First-principles data

LuVB2O6 [R-3] by DFT (r2SCAN) → G 77 GPa, E 203 GPa
Rb2Se2O7 [C2/c] by DFT (r2SCAN) → K_0 22 GPa
alpha-B2O3 [P3121] by hybrid DFT (HSE06) → calculated band gap E_g 8.5 eV [measured: band gap = 9.0 eV (α, hexagonal)]
B-tantalum pentoxide [C2/c] by r2SCANh → volume per atom 12 Å³/atom [measured: Ta2O5 (Pmmm): volume = 12.73 Å³/atom (diffraction)]
Mo2CuO7 [P2/c] by r2SCAN+U → crystal density 4.00 g/cm3, signed distance to the hull of all other phases (positive above) 58 meV per atom
sodium phosphide (Na3P) [Pmmn] by DFT (r2SCAN) → crystal density 1.96 g/cm3, signed distance to the hull of all other phases (positive above) 49 meV per atom [measured: Na3P (P63/mmc): density = 1.75 g/cm³ (X-ray density)]
Co5TiHf4LiSb4Te2 [P3m1], temperature: 300 by Boltzmann equation in the hybrid HSE06 (remark: k-mesh untested) → average lattice thermal conductivity at 300 K from the Boltzmann transport equation (HSE06) 3.76 W/m-K, κ_L along the lowest-κ_L direction (HSE06, 300 K) 0.57 W/m-K, lattice thermal conductivity anisotropy κ_max/κ_min at 300 K (HSE06) 9.4
ZnBa2SbO6 [Fm-3m] by r2SCAN+rVV10 → magnetization M 0.1 Bohr magnetons per atom
NaLiTa2O4 [P-3m1] by DFT (r2SCAN) → formation energy per atom -2.5 eV/atom
NbSbF10 [P-1], (100) surface by r2SCAN+rVV10 → γ_surf 0.2 J/m^2
Mg3YSb5Se6S6 [Cm], (010) surface by DFT (r2SCAN) → γ_surf 0.5 J/m^2
TiV2O4 [Pnma] by r2SCAN+U → G 55 GPa, E 144 GPa
MgSnN2 [Cmmm] by hybrid DFT (HSE06) → volume per atom 14 Å³/atom
AlNaGe5 [P1] by r2SCAN+rVV10 → G 37 GPa, E 92 GPa
beta-tellurium dioxide by r2SCAN with the gap of HSE06, with independent particles → optical constant k of the film at 532 nm 0.00, film refractive index at 532 nm 2.18
copper iron selenide (CuFeSe2) [P-4m2], temperature: 300 by Boltzmann equation in r2SCAN (remark: without scattering by spins) → isotropic average of the lattice thermal conductivity tensor at 300 K (Boltzmann transport, r2SCAN meta-GGA) 8.33 W/m-K, smallest eigenvalue of the κ_L tensor at 300 K (r2SCAN-BTE) 7.52 W/m-K, lattice thermal conductivity anisotropy ratio κ_max/κ_min at 300 K (BTE, r2SCAN) 1.16
TaMoN [P4/nmm] by the bands' velocities (r2SCAN, with PBEsol's spin-orbit correction) → Drude plasma frequency from r2SCAN, SOC-corrected where applicable 5.39 eV
LuCo2Si2 [Pbcm] by DFT (r2SCAN) → max. atomic moment 0.77 μB, magnetization 0.04 T, magnitude of the spin polarisation of the Fermi-level density of states 17 %, E(lowest non-FM order) − E(FM) -4 meV per magnetic atom
AgY2KO4 [P-3m1] by DFT (r2SCAN) → G 36 GPa, E 97 GPa
Ag2MgGeTe4 [I-4], temperature: 900, bands: hse06, carriers: electrons, doping: 19 by r2SCAN's bands fitted to HSE06's (with spin-orbit coupling) → E_g used (HSE06+SOC) 0.93 eV
Ba4PdAs2 [I-42d], temperature: 300, mass of: As, mass: 31.0 by Boltzmann equation in r2SCAN+rVV10, with As's mass set to 31 → orientation-averaged phonon thermal conductivity at 300 K from the Boltzmann transport equation using r²SCAN and a modified mass for one element 1.23 W/m-K, r2SCAN Boltzmann-transport lattice thermal conductivity κ_l along the best-conducting direction at 300 K after mass substitution on one element 1.37 W/m-K, lowest directional κ_L at 300 K (r2SCAN, phonon BTE, mass of one element altered) 1.16 W/m-K, ratio of κ_ph along the most conductive direction to that along the least conductive at 300 K with one element assigned a different mass (Boltzmann transport, r²SCAN meta-GGA) 1.19, isotopically pure average lattice thermal conductivity at 300 K (r2SCAN, BTE, one element's mass changed) 1.23 W/m-K, mean phonon Γ/ω at 300 K (r2SCAN BTE, atomic mass of one species altered) 2.36 %
rock-salt GaAs [Fm-3m] by DFT (r2SCAN) → G 29 GPa, E 79 GPa [measured: GaAs (F-43m): shear modulus = 46.6 GPa, Young's modulus = 118 GPa]
SnSr3I2 [Fddd] by AMSET without the carriers' screening of phonons (r2SCAN's bands fitted to HSE06's, with spin-orbit coupling) → electron mobility at 900 K (AMSET) 13 cm² V⁻¹ s⁻¹, peak n-type thermoelectric power factor S²σ at 900 K from AMSET 12.8 μW/(cm K²), Seebeck coefficient calculated with AMSET at 900 K and an electron concentration of 10¹⁹ cm⁻³ -427 μV/K, peak dimensionless figure of merit for electron carriers at 900 K with an assumed phonon thermal conductivity κ_ph 0.77, second-best-axis μ_n at 900 K computed with AMSET 14 cm² V⁻¹ s⁻¹, polar optical phonon scattering rate of electrons in the pure crystal at 900 K 287.9 per ps
Bi4CuSnIr7Se11 [R3], temperature: 600, bands: hse06, carriers: electrons, doping: 19 by AMSET without the carriers' screening of phonons (r2SCAN's bands fitted to HSE06's, with spin-orbit coupling) → Seebeck coefficient calculated with AMSET at 600 K and an electron concentration of 10¹⁹ cm⁻³ -361 μV/K, peak n-type thermoelectric power factor S²σ at 600 K from AMSET 11.4 μW/(cm K²), peak n-type thermoelectric power factor S²σ at 600 K along the most favorable axis, from AMSET 12.1 μW/(cm K²), n-type power factor anisotropy at 600 K (AMSET, best-axis peak over worst-axis value at the same doping) 1.1, peak dimensionless figure of merit for electron carriers at 600 K with an assumed phonon thermal conductivity κ_ph 0.49
TiWRu4ZnSn [P4/mmm], (111) surface by DFT (r2SCAN) → vacuum work function 4.1 eV
Sn3Al2F12 [R3c] by DFT (r2SCAN) → crystal density 4.12 g/cm3, signed distance to the hull of all other phases (positive above) 126 meV per atom, cohesive energy E_c 4.59 eV/atom
IrOs2Re4 [Cmcm] by r2SCANh → magnetization M 0.0 Bohr magnetons per atom
MoNbTaSi6 [C222] by DFT (r2SCAN) → formation energy per atom -0.5 eV/atom
TaGeAs [C2/m] by Meep, on r2SCAN → extinction ratio of the wire-grid polariser at a wavelength of 365 nm 41.4 dB, wire-grid polarizer transmittance at 365 nm 62 %
2H-NbSe2 [P63/mmc] by DFT (r2SCAN) → bandwidth of hyperbolic dispersion 0.00 eV, C* 7, perceptual lightness L* 64, CIELAB red–green component -2, b* -7, solar absorption efficiency of a flat surface 67 %
InZn2Ag3 [P-3m1] by DFT (r2SCAN) → magnetization M 0.0 Bohr magnetons per atom
IrGaSe3 [Pnma] by r2SCAN+rVV10 → magnetization M 0.0 Bohr magnetons per atom